Within r2SCAN meta-GGA, the point defect Cu_{Al} (next to 3 C) in Al6C3N2 (R-3m) (4.17% Cu doping) is found to have an a-axis lattice constant of 3.243 Å, a lattice parameter c of 40.55 Å, an average bond length at the dopant site (3 nearest neighbors) of 1.926 Å and an atomic volume change ΔΩ/Ω_0 of -0.103 %.
The (001) surface of LaNiAu2 (Cmcm) (15.0 Å film) was studied in HISS, where its theoretical energy gap equals 0.00 eV.
C substituting for N in RhCo3N (Pm-3m) (1 in 8) was studied in HISS, where its highest spin moment of any atom equals 2.167 μB.
Within N12, the (11-20) surface of FeNiGe (P63/mmc) (8.0 Å film) (remark: not the ground state) is found to have a density of states within about 0.2 eV of the Fermi energy of 1.141 states/eV per atom, a spin polarisation of the electronic states near the Fermi level of -57.44 % and a highest spin moment of any atom of 2.430 μB.
The point defect Hf_{Zr} in Zr2GaN (P63/mmc) (substitution level 1/16) was studied in r2SCAN meta-GGA, where its substitutional energy equals 0.10 eV.
Within r2SCAN+rVV10, the (11-20) surface of Cd2Zn3STe4 (R3m) (4.3 Å film) is found to have a surface formation energy of 0.28 J/m^2.
YPdBi2 (P4/nmm) was studied in PET-OMAD-S (machine-learned potential) (remark: without LO-TO splitting), where its highest optical phonon frequency at Γ equals 146 1/cm.
The point defect Zr_{Ta} in TaP (I41md) (substitution level 1/18) was studied in r2SCAN meta-GGA (remark: doubtful: the k-mesh, or the interpolation on it, may be too coarse), where its lattice parameter c equals 11.45 Å.
Within DFT (PBEsol), InSbTe2 (R3m) is found to have a Voigt–Reuss–Hill shear modulus of 16.57 GPa, a Young's modulus (Voigt–Reuss–Hill average) of 42.82 GPa, an elastic constant C11 of 47.63 GPa, an elastic constant C12 of 21.39 GPa, an elastic constant C13 of 28.00 GPa and an elastic constant C33 of 66.35 GPa.
The neutral point defect Ar_{i} in Zr6MnS2 (P31m) (calculated in a cell of 27 atoms) was studied in HSE06 hybrid DFT, where its density of states within about 0.4 eV of the Fermi energy equals 0.524 states/eV per atom, its spin polarisation of the electronic states near the Fermi level equals -4.64 % and its highest spin moment of any atom equals 3.079 μB.
Within r2SCAN+rVV10, a two-dimensional (2D) nanosheet of PtInF6 (C2/m) (number of layers: 2) (remark: doubtful: the average over energy may be far from the value at the Fermi level itself, and can even change the other way) is found to have a density of states within about 0.2 eV of the Fermi energy of 0.632 states/eV per atom.
The point defect Pd_{Cu} in CuO (P42/mmc) (5% Pd doping) was studied in HSE06 hybrid DFT, where its density of states within about 0.4 eV of the Fermi energy equals 0.368 states/eV per atom.
Within r2SCAN meta-GGA, TiV2Ir (1 1 0) (F-43m) (t_film = 4.3 Å) is found to have an E_vac − E_F of 4.41 eV.
The point defect Cl_{S} in TiCu3S4 (P-43m) (substitution level 1/16) was studied in DFT-LDA (remark: doubtful: it includes the strain energy of another functional's geometry), where its substitutional energy equals -0.73 eV.
Within r2SCAN meta-GGA, the point defect Hg_{Zn} in Mg3Sc2Au2Zn (P-4m2) (substitution level 1/4) is found to have a substitutional energy of -0.12 eV.
Within HSE06 hybrid DFT, CaSc2MoO6 (R3) is found to have a theoretical largest energy gap near the Fermi level of 2.377 eV, a theoretical energy separation between the highest filled and lowest empty states of 1.601 eV and a highest spin moment of any atom of 1.648 μB.
The neutral point defect V_{Cd} (site 6 of 7) in Cd7ZnS7Te (R3m) (48-atom cell, μ_i = μ_i(pure element)) was studied in r2SCAN+SOC (remark: doubtful: it includes the strain energy of another functional's geometry), where its E_form equals 4.05 eV.
TiNiAl5 (R3m) was studied in r2SCAN meta-GGA, where its a-axis lattice constant equals 2.847 Å and its lattice parameter c equals 45.21 Å.
The (010) surface of In2AlNP2 (Imm2) (3.9 Å film) was studied in HLE16, where its conduction band minimum below the vacuum level equals 4.49 eV.
The point defect Si_{As} in Cd2Ge2P3As (C2) (substitution level 1/4) was studied in r2SCAN0, where its theoretical energy separation between the highest filled and lowest empty states equals 1.187 eV, its total spin moment m_s of the cell equals 1 μB and its highest spin moment of any atom equals 0.202 μB.
The point defect Se_{Te} (site 3 of 8) in HfZr2PtTe8 (P3m1) (substitution level 1/32) was studied in rVV10, where its substitutional energy equals -0.63 eV.
Cd2As2O7 (P-1) was studied in DFT (PBEsol), where its volume equals 13.8 A^3/atom. As measured, Cd2As2O7 (C2/m) has a volume of 13.55 Å³/atom (293 K, diffraction).
A two-dimensional (2D) nanosheet of InGeTe (R-3m) (number of layers: 2) was studied in PBEsol+D3(BJ), where its theoretical energy gap equals 0.00 eV.
Within r2SCAN+SOC, the neutral point defect Sn_{Se} (site 3 of 4) in TiSn2TaSe8 (C2/m) (calculated in a cell of 24 atoms) is found to have a density of states within about 0.4 eV of the Fermi energy of 0.376 states/eV per atom.